First-principles data

At the LDA level, Ni2Ga2Se5 in P-3m1 shows a compression modulus of 49 GPa.
According to HSE06, SrTa4O11 in P6_322 (at 4 GPa) has a lattice parameter a of 6.206 Å, a unit-cell edge length c of 12.28 Å, a ρ_calc of 8.005 g/cm³, an average distance from each atom to its closest neighbor of 2.000 Å, a shortest bond length from O to its first coordination sphere of 1.947 Å and a first-shell O bond distance (max.) of 2.042 Å. Measurements on SrTa4O11 (P6322) at ambient pressure find a = 6.254, c = 12.332 Å (295 K, diffraction).
According to PBEsol, Ga2Al4P5As in P3m1 has a lattice parameter a of 3.886 Å, a unit-cell edge length c of 19.04 Å, a ρ_calc of 3.183 g/cm³ and an average distance from each atom to its closest neighbor of 2.371 Å.
At the HSE06 level, Cs2ZnI4 in P2_1/m (on the lattice of Cs2CdI4) shows a calculated electronic band gap of 4.31 eV.